Computed values

As measured, Li3N (P6/mmm) has a = 3.648, c = 3.875 Å (293 K, powder X-ray diffraction). When α-trilithium nitride is calculated with LAK, the lattice constant a is 3.607 Å and the length of lattice vector c is 3.854 Å.